Computed values

With WC, we obtain for Ru6AlSi (P4/mmm) a density of states within about 0.2 eV of the Fermi level of 1.598 states/eV per atom.
With OFR2, we obtain for GaInCo$_{2}$Ir$_{2}$Hf$_{2}$ (P$\bar{4}$m2, no. 115) (biaxial ε$_{∥}$ = +2%, (001) plane) a density of states within about 0.2 eV of the Fermi level of 0.623 states/eV per atom.
With v2-sregTM, we obtain for FeNi5Au2N2 (I4/mmm) a density of states within about 0.2 eV of the Fermi level of 0.768 states/eV per atom, a spin polarisation near the Fermi level of -40.90 % and a largest spin moment on one atom of 2.819 μB.
With r2SCAN meta-GGA, we obtain for CuHgSSe (P3m1, no. 156) a density of states within about 0.2 eV of the Fermi level of 0.534 states/eV per atom.
Calculations on monoclinic VPtSe₄ (C2/m) with DFT (PBEsol) yield a density of states within about 0.2 eV of the Fermi level of 0.428 states/eV per atom, a spin polarisation near the Fermi level of 62.32 % and a largest spin moment on one atom of 1.265 μB.
Calculations on Nb2WCo4Ag (Pmmm) with r2SCAN meta-GGA yield a density of states within about 0.2 eV of the Fermi level of 0.846 states/eV per atom.
Calculations on CrRu2ZnN (P4/mmm) with r2SCAN meta-GGA yield a density of states within about 0.2 eV of the Fermi level of 0.368 states/eV per atom, a spin polarisation near the Fermi level of 38.16 %, a shear modulus (Hill average) of 118.9 GPa, a Young's modulus (Hill average) of 302.8 GPa, an elastic constant C11 of 446.4 GPa and an elastic constant C12 of 143.6 GPa.
With r2SCAN+rVV10, we obtain for Al$_{4}$RuRh$_{2}$ (R3m, no. 160) (biaxial ε$_{∥}$ = +2%, (0001) plane) (remark: doubtful: the average over energy may be far from the value at the Fermi level itself, and can even change the other way) a density of states within about 0.2 eV of the Fermi level of 0.667 states/eV per atom.
With DFT (PBEsol), we obtain for Ge3Si3C2 (Pm) (+0.5% biaxial strain in the (001) plane) a density of states within about 0.2 eV of the Fermi level of 0.197 states/eV per atom, an energy relative to the unstrained cell of 0.395 meV/atom and a mean in-plane stress, positive in tension of 0.864 GPa.
Calculations on AsAl$_{3}$N$_{2}$P$_{2}$ (P3m1, no. 156) with OFR2 yield a density of states within about 0.2 eV of the Fermi level of 0.297 states/eV per atom.
With r2SCAN-L, we obtain for FeGe2 (I4/mcm) a density of states within about 0.2 eV of the Fermi level of 0.426 states/eV per atom, a spin polarisation near the Fermi level of 0.56 % and a largest spin moment on one atom of 1.514 μB. Measurements on it find an ordered moment of 1.2 μB (for Fe).
With DFT (PBEsol), we obtain for GaY$_{4}$Mg$_{3}$ (P4/mmm, no. 123) (biaxial ε$_{∥}$ = +3%, (001) plane) a density of states within about 0.2 eV of the Fermi level of 1.063 states/eV per atom, an energy relative to the unstrained cell of 6.543 meV/atom and a mean in-plane stress, positive in tension of 1.454 GPa.